Computed values

TlCuSe [P6₃/mmc] by hybrid DFT (HSE06) -> calculated minimum direct band gap 1.003 eV, median energy of optical excitations 4.038 eV
BaGe₃S₄ [Cmmm] by HSEsol -> calculated minimum direct band gap 0.965 eV
Cu₃Cd₂AsO₆ [C2/m] by HSE12s -> calculated minimum direct band gap 1.899 eV
C₁₂H₈O₂S [C2/c], at 1.5 GPa by HSE06+D3 -> calculated minimum direct band gap 3.672 eV
C₂₀H₈S₂ [P2₁/c] by DD-r2SCANH -> calculated minimum direct band gap 3.087 eV
SrGaAlSe4 [P4/nbm] by LAK -> calculated minimum direct band gap 2.918 eV
Ca₂Cu₂ZnO₂S₂ [I4/mmm], +3% biaxial strain in the (100) plane, other dimensions held by hybrid DFT (HSE06) -> calculated minimum direct band gap 2.092 eV
Ca₅MgTe₅S [Cm], -0.75% biaxial strain in the (100) plane by HSE12 -> calculated minimum direct band gap 3.174 eV
AlN [F4̄3m] by DD-PBE0 -> calculated minimum direct band gap 6.018 eV; vs measured: AlN (F-43m): smallest direct gap = 5.93 eV (film, spectroscopic ellipsometry)
C₁₄H₁₂N₂O₄ [P1̄], -1.6% biaxial strain in the (001) plane by HSE06+D3 (remark: doubtful: the cell may not be fully relaxed) -> calculated minimum direct band gap 4.236 eV, hole effective mass m_h* harmonically averaged over directions 4.537 m_e
Sc₂GeS₄ [C2/m] by DFT (LDA) -> calculated minimum direct band gap 0.980 eV
ZnSe [R3̄m] by MVS -> calculated minimum direct band gap 3.113 eV; vs measured: ZnSe (sphalerite, F-43m): band gap = 2.58 eV (at Γ)
Rb₂SiH₆ [Fm3̄m] by r2SCAN0 -> calculated minimum direct band gap 4.578 eV
Tl₂PbZn₂S₄ [C2/m] by mBJ -> calculated minimum direct band gap 2.329 eV
Pb₃SrTa₂O₉ [P3̄m1] by DFT (PBEsol) -> calculated minimum direct band gap 2.606 eV
ordered GaAs₀.₅Sb₀.₅ [P3m1] by HISS -> calculated minimum direct band gap 0.315 eV; vs measured: GaAs0.5Sb0.5 (alloy, F-43m): band gap = 0.81 eV
Pb₂Zn₃STe₄ [R3m] by DFT (r2SCAN) -> calculated minimum direct band gap 0.538 eV
Sc₂In₂GaN₅ [R3m] by hybrid DFT (HSE06) -> calculated minimum direct band gap 2.539 eV
Pb₂SnTiO₆ [Fm3̄m] by hybrid DFT (HSE06) -> calculated minimum direct band gap 3.757 eV
La₃YSc₂O₉ [P3m1] by HSEsol -> calculated minimum direct band gap 4.994 eV
Cs₂Au₂HfSe₄ [C222] by DD-RSH-CAM -> calculated minimum direct band gap 2.743 eV
CdHg₃Mg₄S₂Se₆ [Cm], -1% uniaxial strain along [010] by hybrid DFT (HSE06) -> calculated minimum direct band gap 1.195 eV, E(ε) − E(0) 0.417 meV/atom, uniaxial normal stress (compression negative) -0.483 GPa
AgGaTe₂ [I4̄2d], at 0.5 GPa by MS0 -> calculated minimum direct band gap 0.463 eV; vs measured: AgGaTe2 (I-42d) at ambient pressure: band gap = 1.32 eV
Cd₂Pb₂SSe₃ [P3m1] by WC -> calculated minimum direct band gap 1.452 eV
Ba₃In₂O₆ [I4/mmm], -2.4% biaxial strain in the (001) plane, other dimensions held by SCAN0 -> calculated minimum direct band gap 4.033 eV, median energy of optical excitations 10.90 eV
CSe₂ [P4₂/mnm], at 1 GPa by DD-RSH-CAM -> calculated minimum direct band gap 3.586 eV
ScGeNO2 [Imma] by DFT (PBEsol) -> calculated minimum direct band gap 1.159 eV
C2As2F12N2Te4 [P21/c], at 2 GPa by DSH -> calculated minimum direct band gap 2.960 eV
ordered Mg₀.₂₅Zn₀.₇₅Se [P4̄m2] by DFT (PBEsol) -> calculated minimum direct band gap 1.480 eV
SrSc₂S₃O [Cmc2₁], +2.25% biaxial strain in the (001) plane by DD-RSH-CAM -> calculated minimum direct band gap 2.888 eV
MgIn2S4 [R-3m] by HSEsol -> calculated minimum direct band gap 1.983 eV, hole effective mass m_h* harmonically averaged over directions 0.979 m_e
ZrSnPt2Se8 [P1], -1% biaxial strain in the (001) plane by r2SCANh -> calculated minimum direct band gap 1.544 eV